Simulation summary

With PBEsol, we obtain for HfTa3C4 in P4/mmm, No. 123 (on the lattice of Ta3TiC4) a resistivity at 300 K of 15 μΩ cm.
When unstrained NbC (Fm-3m) is measured, the resistivity is 35 μΩ cm (295 K, handbook value). With r2SCAN, we obtain for NbC in P-6m2, No. 187 (on the lattice of MoC) a resistivity at 300 K of 43 μΩ cm.
With PBEsol, we obtain for Cu3Au-type ZnPt3 a resistivity at 300 K of 14 μΩ cm.
With PBEsol, we obtain for NbAlC2 in R-3m, No. 166 a resistivity at 300 K of 23 μΩ cm.